Computed values

compound; symmetry; theory; result; experimental value
MoTc2; P-3m1, No. 164; r²SCAN+rVV10; bulk elastic modulus 305 GPa; -
Ba2LaAs2Cl; P-3m1, No. 164; GGA-PBEsol; total magnetic moment per atom 0.00 μ_B/atom; -
KMgAsO4; P63; r²SCAN; static k value 7.2; -
PtSe2; R-3m; r²SCAN+D4; average volume per atom 25.3 Å³/atom; PtSe2 (P-3m1): volume = 20.18 Å³/atom (diffraction)